At the r²SCAN level, ordered Cd<sub>0.5</sub>Hg<sub>0.5</sub>S (P-4m2) shows a cell volume per atom of 25.8 Å^3/atom.

At the GGA-PBE level, ordered LiIn<sub>0.5</sub>Al<sub>0.5</sub>S<sub>2</sub> (I-4) shows a cell volume per atom of 21.8 Å^3/atom.

According to rev-vdW-DF2, MnBr<sub>2</sub> (P-3m1) (remark: not the ground state) has a cell volume per atom of 26.4 Å^3/atom.

According to rigid-ion Morse (force field), TiCaO<sub>3</sub> (Amm2) (remark: doubtful) has a cell volume per atom of 11.4 Å^3/atom. When TiCaO3 (Pnma) is measured, the volume is 11.18 Å³/atom (diffraction).

At the PET-MAD-S 1.6 (machine-learned potential) level, alpha-VNaO<sub>3</sub> (C2/c) (+1% equibiaxial strain in (001)) shows a cell volume per atom of 14.0 Å^3/atom. As measured, unstrained VNaO3 (Cc) has a volume of 13.74 Å³/atom (diffraction).

According to GGA-PBEsol, TaAl<sub>2</sub>PO<sub>8</sub> (P2) has a cell volume per atom of 9.0 Å^3/atom.

According to GGA-PBE, ScMn8Al4 (C2) has a cell volume per atom of 13.3 Å^3/atom.

At the MACE-MPA-0 (machine-learned potential) level, CuPt-type In<sub>0.5</sub>Ga<sub>0.5</sub>P shows a cell volume per atom of 23.9 Å^3/atom.